PbCd2ZnSe4 (Cm), biaxially strained by +1.6% in the (010) plane by MACE-MPA-0 (machine-learned potential) -> E_strain 2.694 meV/atom, mean in-plane stress (negative in compression) 0.892 GPa
ordered Sn0.5Ge0.5Bi2Te4 (Cm), +3% [010] uniaxial strain by r2SCAN+D3(BJ) -> average volume per atom 33.7 Å^3/atom
Ca2MgO2I2 (C2/m) by SevenNet-0 (machine-learned potential) -> average volume per atom 23.6 Å^3/atom
CsCuF6 (R-3) by HSE06 -> average volume per atom 18.0 Å^3/atom
Cs2TaSBr5 (I4mm) by GW (G₀W₀@r2SCAN) -> calculated energy band gap 4.10 eV
zinc nitride (P-3m1) by RPA@r2SCAN -> enthalpy of formation 0.13 eV atom⁻¹ [experimental value: Zn3N2 (cubic, Ia-3): formation enthalpy = -22.6 kJ/mol (298 K)]
InAlWO6 (P-31c), +2.4% biaxial strain in the (11-20) plane by r2SCAN -> CBM effective mass 0.95 m_e
PtFeGe2O6 (Cmmm) by PBE+U -> enthalpy of formation -1.65 eV atom⁻¹
Mg2Sc2S3Te2 (P-3m1) by rSCAN -> CBM effective mass 2.42 m_e
C14H8AuAs6O2 (P-1), P = 3 GPa by rVV10 -> N(E) within ~0.4 eV of E_F 0.120 states/eV per atom
C12H10Cl2HgN2O4 (P-1), P = 0.5 GPa by HSE06+D3 -> average volume per atom 10.9 Å^3/atom [experimental value: C12H10Cl2HgN2O4 (P-1) at ambient pressure: volume = 11.63 Å³/atom (298 K, diffraction)]
D019 Fe3Ga, -2% [0001] uniaxial strain by PBEsol+DMFT -> max. long-lived d moment (PM state) 1.426 μ_B, maximum instantaneous local moment of a d shell 2.163 μ_B, quasiparticle mass renormalisation 3.685
GdScSi (I4/mmm) by rMS-RPBEl -> magnetization M 2.67 μ_B/atom
Ni3Se4 (R-3m) by rev-vdW-DF2 -> N(E) within ~0.2 eV of E_F 0.448 states/eV per atom
Hg2SiTe4 (Aem2) by PET-MAD-S 1.6 (machine-learned potential) -> incompressibility 28 GPa
wurtzite InAs (P63mc), +1.6% biaxial strain in the (10-10) plane by PBEsol -> E_strain 4.075 meV/atom, mean in-plane stress (negative in compression) 1.616 GPa
C7H8Cl2O4 (C2), P = 8 GPa by r2SCAN0 -> calculated energy band gap 6.15 eV
TaMoN2 (Pmm2), Pmm2 order with 33% unlike pairs by HSE06 (remark: doubtful: it includes the strain energy of another functional's geometry) -> relative energy vs. the Pmm2 ordering with 17% heteroatomic pairs 0.633 meV/atom
Sr6IrO (P-31m), +0.8% [0001] uniaxial strain by PET-OMAD-S (machine-learned potential) -> average volume per atom 38.9 Å^3/atom
Hg3Cd3SSe5 (P3m1) by HSEsol -> calculated minimum direct energy gap 0.450 eV
C4I4S3 (P-1) by rVV10 -> lowest optical-branch frequency at the BZ center (negative for an imaginary mode) 18.43 cm^-1
rubidium germanium chloride (Pmn21) by HSE06 -> average volume per atom 31.3 Å^3/atom [experimental value: RbGeCl3 (P21/m): volume = 30.86 Å³/atom (diffraction)]
RuSi (Fm-3m) by PBEsol -> calculated energy band gap 0.00 eV [experimental value: RuSi (P213): band gap = 0.31 eV (activated resistivity)]
Nb2Fe3Co (R-3m) by AM05 -> magnetization M 0.72 μ_B/atom
Fe6CoPt2Ni (P4mm) by SevenNet-l3i5 (machine-learned potential) -> enthalpy of formation -0.16 eV atom⁻¹
LaEuNi2O6 (P4/mmm) by r2SCAN -> calculated energy band gap 0.00 eV
TiTa2Mo (P4/mmm) by r2SCAN -> mass density 12.23 g/cm3, avg. NN distance r_NN 2.789 angstrom
Pt6CuSb (P4/mmm), P4/mmm configuration, 33% heteroatomic pairs by HSE06 -> N(E) within ~0.4 eV of E_F 0.526 states/eV per atom
LaZnPS (R-3m) by r2SCAN -> enthalpy of formation -1.38 eV atom⁻¹
Hf2TaSi2 (P4/mbm) by PBEsol -> N(E) within ~0.2 eV of E_F 0.377 states/eV per atom
ordered Ag3Al0.5In1.5 (Cm) by PET-OMAD-S (machine-learned potential) -> Voigt–Reuss–Hill shear modulus 14.84 GPa, Hill Young's modulus E_H 42.02 GPa, isotropic Poisson ratio (VRH) 0.416, polycrystalline longitudinal elastic wave velocity v_l 3.346 km/s, speed of sound (shear waves, polycrystal) 1.271 km/s, Debye temperature from elastic wave velocities 162.6 K
C38H22 (P21/c) by HSE06+D3 -> average volume per atom 10.5 Å^3/atom [experimental value: volume = 10.64 Å³/atom (173 K, diffraction)]